Computed values

DFT (r2SCAN) gives Na2LiGaF6 [R3] a formation energy per atom of -3.04 eV/atom.
r2SCAN+rVV10 gives InNbF6 [P4_2/mcm] a volume per atom of 17.4 Å³/atom.
DFT (PBEsol) predicts that MgPb3 [Pm-3m] has a mass per unit volume of 9.60 g/cm3 and a total DOS at the Fermi energy of 0.28 per eV per atom.
DFT (PBEsol) predicts that Sc3CS2 [P-3m1] has an electrical resistivity due to phonon scattering at room temperature along the least resistive direction of 19.94 μΩ cm, a ratio of the largest to the smallest principal resistivity of 1.06, an electron-phonon resistivity at 77 K in the Ziman approximation of 1.84 μΩ cm, a temperature coefficient of resistivity (TCR) due to electron-phonon scattering at room temperature of 0.41 % per K, a Drude scattering time τ at room temperature of 12.3 fs and a PBEsol plasma energy of 4.42 eV.
r2SCAN with spin-orbit coupling gives Au3TlBi2 [P-6m2] a mean spin-splitting energy ⟨ΔE⟩ at EF (r²SCAN) of 150 meV.
r2SCAN+rVV10 gives CaInCl3 [R-3] a minimum optical vibrational frequency of 43 1/cm and a highest phonon frequency of 303 1/cm.
hybrid DFT (HSE06) gives SbSeI [C2/m] a theoretical band gap of 1.63 eV. In the lab, SbSeI (Pnma) shows a band gap of 1.7 eV (powder, diffuse reflectance).
DFT (r2SCAN) gives Rb4ZnO3 [P6_3/mmc] a net spin moment of 0.00 μB/atom.
DFT (r2SCAN) predicts that TlReO4 [Cmc2_1] has an ε∞ of 3.31, a lowest zone-centre optical mode frequency of 7 1/cm and a highest optical phonon frequency for q → 0 including the nonanalytic term of 993 1/cm.
DFT (r2SCAN) predicts that K5BiMoO4 [P2_1] has a volume per atom of 26.5 Å³/atom.
RPBE gives the (110) surface of LiPtSb [F-43m] a DFT-RPBE adsorption energy E_ads of H of 0.00 eV, a RPBE adsorption energy of CO of -0.92 eV and a RPBE adsorption energy of H relative to that of CO of 0.93 eV.
DFT (r2SCAN) predicts that ScCrS3 [C2] has a net spin moment of 0.00 μB/atom.